Within r2SCAN+D3(BJ)+SOC, Ta2VSi3C6 (P3m1) is found to have a N(E) within ~0.4 eV of E$_F$ of 0.354 states/eV per atom. An ultrathin sheet of ordered PbS$_{0.75}$Se$_{0.25}$ was studied in r2SCAN+rVV10 (remark: doubtful), where its E$_{vac}$ − E$_{CBM}$ equals 3.14 eV. tetragonal Pb$_2$TiTaO$_6$ (P4/mmm) (+1% [100] uniaxial strain, lateral dimensions fixed) was studied in LDA (remark: doubtful), where its highest spin magnetic moment among all atomic sites equals 0.001 μ_B. Within PBE, tetragonal ordered Cd$_{0.5}$Zn$_{0.5}$Te (I$\bar{4}$2d) is found to have an energy difference ΔE with respect to the P$\bar{4}$m2 phase of -8.02 meV per atom. tetragonal TaMoCuAl$_5$ (P4/mmm) (-3% (001) biaxial strain) was studied in LDA, where its N(E) within ~0.2 eV of E$_F$ equals 0.310 states/eV per atom. monoclinic YInAl$_2$N$_4$ (Cm) was studied in WC (remark: doubtful), where its harmonic mean of the directional hole effective masses equals 0.673 m₀. Within PBEsol, monoclinic ordered Ta$_{0.5}$Nb$_{0.5}$P$_2$ (Cm) ([100] axis strained uniaxially by +2.4%) is found to have a longest Nb bond length in the first coordination shell of 3.236 Å and a strain averaged over the two transverse directions of -0.516 %. FeSi-type cobalt monosilicide (applied [001]–[110] shear of +4.5%) was studied in WC, where its computed band gap E$_g$ equals 0.00 eV. Within LDA, hexagonal ScTaInC (P$\bar{6}$m2) is found to have a N(E) within ~0.4 eV of E$_F$ of 0.379 states/eV per atom. tetragonal K$_2$TaNbO$_6$ (P4/mmm) was studied in PET-OMat-S (machine-learned potential), where its lowest zone-center optical phonon frequency (negative if imaginary) equals -176.1 cm^-1. HfTiN2 (P-3m1) was studied in SevenNet-0 (machine-learned potential), where its formation energy from the elements equals -1.71 eV per atom. Within MACE-MPA-0 (machine-learned potential), orthorhombic Ge$_2$Si (Pmn2$_1$) ([001] axis strained uniaxially by -4.5%) is found to have a ΔE vs. the undeformed cell of 10.79 meV per atom and a tension-positive uniaxial stress of -3.255 GPa. Within LDA (VWN), trigonal SnGe$_4$Si (P3m1) (-2.25% (11$\bar{2}$0) biaxial strain) is found to have a computed band gap E$_g$ of 0.00 eV. trigonal Cr$_3$PtSeTe$_3$ (P3m1) was studied in SevenNet-0 (machine-learned potential) (remark: without LO-TO splitting), where its highest optical phonon frequency at Γ equals 189 cm^-1. Within HSE06@PBE, monoclinic CdZnW$_2$O$_8$ (P2) ([010] axis strained uniaxially by +1.5%) is found to have a computed lowest direct bandgap of 4.758 eV. Within r2SCAN, Si7Ge (P-43m) is found to have a cell volume per atom of 20.4 Å³ per atom. tetragonal InGa$_3$Al$_2$N$_6$ (P$\bar{4}$m2) (-1.5% (001) biaxial strain) was studied in PBE (remark: without LO-TO splitting), where its highest optical phonon frequency at Γ equals 772 cm^-1. cubic Ni$_2$AgSn (Fm$\bar{3}$m) ([111] axis strained uniaxially by -1.5%) was studied in MS2, where its N(E) within ~0.2 eV of E$_F$ equals 0.523 states/eV per atom and its average band velocity magnitude at E$_F$ equals 6.675 10⁵ m/s. hexagonal gallium monosulfide (P6$_3$mc) was studied in PBE+D3(BJ), where its computed band gap E$_g$ equals 1.54 eV. In experiments on GaS (phase not stated), the band gap is 2.53 eV (single crystal, 298 K, indirect). Within rev-vdW-DF2, orthorhombic GaB$_3$N$_3$P (Pmm2) (at 4 GPa) is found to have a longest P bond length in the first coordination shell of 1.878 Å and a relative change in volume ΔV/V$_0$ of -9.118 %. Ge3SSeTe (Cm) was studied in PBE, where its shortest center-to-vertex distance in the S coordination polyhedron equals 2.502 Å and its longest S bond length in the first coordination shell equals 2.582 Å. tetragonal rutile tin(IV) oxide ([100] axis strained uniaxially by +2%) was studied in PBEsol, where its lattice parameter c equals 3.208 Å, its D$_{calc}$ equals 6.799 g/cm^3, its average nearest-neighbour interatomic distance equals 2.073 Å, its shortest center-to-vertex distance in the O coordination polyhedron equals 2.073 Å, its longest O bond length in the first coordination shell equals 2.076 Å and its strain averaged over the two transverse directions equals -0.759 %. Experimentally, unstrained SnO2 (rutile, P42/mnm) has a = 4.74, c = 3.19 Å. Experimentally, unstrained SnO2 (tetragonal, P42/mnm) has a density of 7 g/cm³. Within LDA+U, orthorhombic W$_2$TiVO$_8$ (Immm) (+1.2% (001) biaxial strain) (remark: not the ground state) is found to have a computed band gap E$_g$ of 0.00 eV. Within PBEsol, tetragonal yttrium orthocobaltite (P4mm) (at 6 GPa) (remark: doubtful) is found to have a N(E) within ~0.2 eV of E$_F$ of 0.450 states/eV per atom. C14 TaCo2 (P63/mmc) was studied in PET-OMat-S (machine-learned potential), where its cell volume per atom equals 12.6 Å³ per atom. When TaCo2 (Fd-3m) is measured, the volume is 12.59 Å³/atom (diffraction). InAl2PAs2 (Imm2) was studied in HSE06@PBE, where its computed band gap E$_g$ equals 2.07 eV. Within LDA, tetragonal PbSn$_2$O$_3$ (P4/nmm) ([001] axis strained uniaxially by -0.75%) is found to have a cell volume per atom of 17.4 Å³ per atom. orthorhombic La$_2$Ni$_2$Ga$_3$Al (Amm2) (+1.5% (010) biaxial strain) was studied in MACE-MPA-0 (machine-learned potential), where its ΔE vs. the undeformed cell equals 4.323 meV per atom and its avg. in-plane stress (+ = tension) equals 2.226 GPa. hexagonal ordered Sn$_{0.5}$Ge$_{0.5}$ (P6$_3$/mmc) (at 6 GPa) was studied in PW91, where its N(E) within ~0.2 eV of E$_F$ equals 0.469 states/eV per atom and its average band velocity magnitude at E$_F$ equals 11.51 10⁵ m/s. Within HSE06, hexagonal zinc monoxide (P6$_3$mc) is found to have a computed lowest direct bandgap of 2.349 eV. Experimentally, ZnO (wurtzite, P63mc) has a band gap of 3.2 eV. Within PBEsol, cubic KLaHfTiO$_6$ (F$\bar{4}$3m) (remark: doubtful) is found to have a harmonic mean of the directional hole effective masses of 1.277 m₀. Within PET-OMAD-S (machine-learned potential), trigonal ordered Cd$_{0.5}$Zn$_{0.5}$O (P3m1) is found to have a bulk modulus B of 116 GPa.